Q: What does sX-LDA give for Ti substituting for Hf in a sheet of HfS2 (25% Ti)?
A: The ionization energy is 6.7 eV.

Task: estimate the optB86b-vdW result for Bi substituting for Si (site 2 of 5) in CaSi2O5 in P-1 (1 in 8).
Answer: net spin moment of the cell 1 μB and largest spin moment on one atom 0.166 μB

Task: estimate the r²SCAN result for tetragonal CrMn2Ni(110) in P4/mmm (8.2 Å thick film) (remark: doubtful).
Answer: net moment 1.1 μB/atom

Q: What does r²SCAN give for orthorhombic SrPb4Se5(010) in Immm (12.2 Å thick film)?
A: The surface energy is 0.2 J/m2.

Q: What does HSE06 give for monoclinic BiSbO3 in P21 (remark: doubtful: it includes the strain energy of another functional's geometry)?
A: The energy of mixing from Bi2O3 and Sb2O3 in the P21/c structure is -4.648 meV/atom.

Q: What does PBEsol+SOC give for hexagonal Co4PdNi(11-20) in P-6m2 (3.8 Å thick film)?
A: The calculated band gap is 0.0 eV.

Q: What does r²SCAN+SOC give for cubic Ti3Te(111) in Pm-3m (11.8 Å thick film)?
A: The density of states within about 0.2 eV of the Fermi level is 1.017 states/eV per atom.

Q: What does r²SCAN+rVV10 give for a neutral Li interstitial defect in trigonal V2SnO6 in P-31m (27-atom supercell, referenced to the pure elements) (remark: doubtful: it includes the strain energy of another functional's geometry)?
A: The defect formation energy is -1.7 eV.

Q: What does r²SCAN+rVV10 give for Pt on the Au site (next to 4 Al, 1 Au and 5 Mn) in tetragonal Mn2Au3Al in P4mm (on 1 of 12 sublattice sites) (remark: doubtful: it includes the strain energy of another functional's geometry)?
A: The substitution energy is -1.1 eV.

Q: What does MACE-MPA-0 (machine-learned potential) give for Cd on the Pd site (site 1 of 3) in monoclinic Pd2Au3Cu in C2/m (on 1 of 12 sublattice sites)?
A: The substitution energy is -0.6 eV.

Task: estimate the HSE06 result for a neutral Cs-on-K antisite in trigonal CsK2Br3 in P-3m1 (simulation box of 24 atoms).
Answer: calculated widest gap near the Fermi level 5.396 eV and calculated gap between filled and empty levels 5.396 eV

Task: estimate the HSE06 result for tetragonal ZrTaCoSi2(100) in I-4m2 (3.8 Å thick film) (remark: doubtful: it includes the strain energy of another functional's geometry).
Answer: surface energy 2.1 J/m2

Task: estimate the LDA result for monoclinic Al2B4As3PSb2 in Cm (remark: doubtful: it includes the strain energy of another functional's geometry).
Answer: energy of formation 0.1 eV/atom

Task: estimate the HLE17 result for tetragonal Hf2Rh2Au(100) in P4/mbm (7.4 Å thick film).
Answer: work function 4.4 eV

Q: What does GGA-PBEsol give for tetragonal RhPtNi2 in I-4m2?
A: The volume is 12 Å³/atom.

Task: estimate the HSE06 result for orthorhombic indium diiodide in Pnna.
Answer: volume 47 Å³/atom
Experimentally, InI2 (Pnna) has a volume of 42.98 Å³/atom (diffraction).

Task: estimate the r²SCAN result for trigonal Ti2Mo5CrN8 in P3m1.
Answer: energy of formation -0.8 eV/atom

Q: What does r²SCAN+D3(BJ) give for a sheet of monoclinic Cu2TiTe3 in P21/m (layer number N = 1)?
A: The mean distance to the nearest neighbour is 2.586 Å, the height between the outermost atoms is 3.712 Å, the lattice constant a is 3.842 Å and the lattice constant b is 11.11 Å.

Q: What does HSE06 give for Cu on the Mn site in orthorhombic lithium manganese phosphate in Cmcm (on 1 of 4 sublattice sites) (remark: not the ground state)?
A: The calculated widest gap near the Fermi level is 3.208 eV, the calculated gap between filled and empty levels is 0.817 eV, the net spin moment of the cell is 16 μB and the largest spin moment on one atom is 4.598 μB.

Task: estimate the SCAN+rVV10 result for orthorhombic RuCo3Ni3Zn in Fmm2.
Answer: density of states within about 0.4 eV of the Fermi level 0.835 states/eV per atom, spin polarisation near the Fermi level -16.83 % and largest spin moment on one atom 1.912 μB

Task: estimate the GGA-PBEsol result for trigonal TiMo2RuN4 in P-3m1.
Answer: volume 10 Å³/atom

Q: What does LDA give for the (100) surface of NbIr8 in I4/mmm (8.2 Å film)?
A: The density of states within about 0.2 eV of the Fermi level is 1.179 states/eV per atom.

Task: estimate the HSE12s result for a sheet of monoclinic Hf4NbS10 in C2/m (layer number N = 1).
Answer: calculated band gap 0.0 eV

Task: estimate the GGA-PBEsol result for hexagonal TaFeB4 in P6/mmm.
Answer: volume 8 Å³/atom